DFT results

Calculations on AgCd intermetallic (Pm3̄m) (+2.25% equibiaxial strain in (001)) with r2SCAN meta-GGA yield a lowest optical phonon at the zone centre (negative if imaginary) of 122.8 cm⁻¹.

Calculations on Pt2 S3 Se3 Ta1 (Cm) with rev-vdW-DF2 yield a volume of 20.3 Å³/atom.

With PET-OMat-S+D3(BJ) (machine-learned potential), we obtain for Ti₃InN (titanium indium nitride) (Pm3̄m) (-2.4% equibiaxial strain in (111)) an energy relative to the unstrained cell of 10.99 meV/atom and a mean in-plane stress, positive in tension of -5.348 GPa.

Calculations on Mo₄Pt₅Pd intermetallic (P4/mmm) with DFT (PBEsol) yield a volume of 14.9 Å³/atom.

Calculations on Hf2 Ir3 Ru3 Sc3 Zr1 (Imm2) (-1.5% equibiaxial strain in (010)) with r2SCAN meta-GGA yield a density of states within about 0.4 eV of the Fermi level of 0.277 states/eV per atom, an energy relative to the unstrained cell of 8.195 meV/atom and a mean in-plane stress, positive in tension of -5.410 GPa.

Calculations on MnRu₂Ga intermetallic (R3̄m) ((101̄0) in-plane biaxial strain of +1.5%, no out-of-plane cell relaxation) with PET-OMat-S (machine-learned potential) yield an energy relative to the unstrained cell of 9.028 meV/atom and a mean in-plane stress, positive in tension of 6.941 GPa.

With DFT (PBEsol), we obtain for full-Heusler ZrCo2Ga (Fm-3m) (+1% biaxial strain in the (001) plane) a net moment of 0.25 μB/atom.

Calculations on CaLaGaSn intermetallic (Amm2) with r2SCAN meta-GGA yield a transverse speed of sound in a polycrystal of 2.452 km/s and an elastic Debye temperature of 262.4 K.

With r²SCAN0, we obtain for C₇H₁₂Cl₆N₆O₆ (C2) (at 2 gigapascals) a computed band gap of 6.28 eV.

Calculations on AlB2-type ScB₂ (P6/mmm) with DFT-LDA yield a density of states within about 0.2 eV of the Fermi level of 0.305 states/eV per atom and a mean Fermi velocity of 6.045 10⁵ m/s.

With PET-OMAD-S (machine-learned potential), we obtain for MgHg₈ intermetallic (I4/mmm) (remark: doubtful: it relaxed to a cell whose proportions differ from the given one's by over 8%) a volume of 22.3 Å³/atom.

With HSE06 hybrid DFT, we obtain for Ru₂CoPt₄Cu intermetallic (P4/mmm) a computed band gap of 0.00 eV.

Calculations on rutile SnO₂ with DFT (PBEsol) yield an energy relative to the P1 structure of -451.9 meV/atom.

Calculations on ordered ZnTe₀.₇₅S₀.₂₅ (Amm2) with M08-SO yield a computed band gap of 3.19 eV.

With HSE06 hybrid DFT, we obtain for MgGa₂HfN₄ (magnesium gallium hafnium nitride) (P2/m) an onset of strong absorption (10 per μm) of 4.218 eV, a reflectance at 589 nm of 20.76 %, a refractive index at 589 nm of 2.674, an extinction coefficient at 589 nm of 0.000, a refractive index at 193 nm of 2.848 and an extinction coefficient at 193 nm of 1.486.

With PET-OMat-S+D3(BJ) (machine-learned potential), we obtain for Rb2SeCl4Br2 (I4/mmm) a volume of 29.7 Å³/atom.

Calculations on Ni₃Cu intermetallic (Pmmn) with r2SCAN meta-GGA yield a density of states within about 0.2 eV of the Fermi level of 0.937 states/eV per atom, a spin polarisation near the Fermi level of -68.29 %, a shear modulus (Hill average) of 79.27 GPa, a Young's modulus (Hill average) of 210.5 GPa, a largest spin moment on one atom of 0.719 μB and a Poisson's ratio (Hill average) of 0.328.

With r²SCAN+D4, we obtain for C₄H₆N₄O₄ (R3̄) (at 4 gigapascals) a volume of 7.9 Å³/atom. In experiments on C4H6N4O4 (R-3) at ambient pressure, the volume is 9.41 Å³/atom (293 K, diffraction).

With r2SCAN meta-GGA, we obtain for Mg₂Sc₃MnS₈ (magnesium scandium manganese sulfide) (R3̄m) (at 1 gigapascals) a density of states within about 0.4 eV of the Fermi level of 0.141 states/eV per atom, a spin polarisation near the Fermi level of 99.96 % and a largest spin moment on one atom of 3.740 μB.

Calculations on ordered Cd₀.₇₅Zn₀.₂₅S (R3̄m) with r2SCAN meta-GGA yield a lattice constant a of 3.784 Å, a lattice constant c of 37.33 Å, a density of 5.712 g/cm³ and a mean distance to the nearest neighbour of 2.663 Å.

Calculations on HfTiN (hafnium titanium nitride) (P4/nmm) with BEEF-vdW yield a bulk modulus of 187 GPa.

With PBEsol+D3(BJ), we obtain for C₁₀H₆Cl₂N₂S₂ (P1̄) (at 1 gigapascals) (remark: doubtful) a hole mass (harmonic mean over directions) of 6.609 m_e.

With HSE06 hybrid DFT, we obtain for K2TaAlO6 (P4/mmm) (P4/mmm order with 67% unlike pairs) a density of states within about 0.4 eV of the Fermi level of 0.448 states/eV per atom.

Calculations on Cr2 Ge1 N1 (P6₃/mmc) with MACE-MPA-0 (machine-learned potential) yield a bulk modulus of 128 GPa.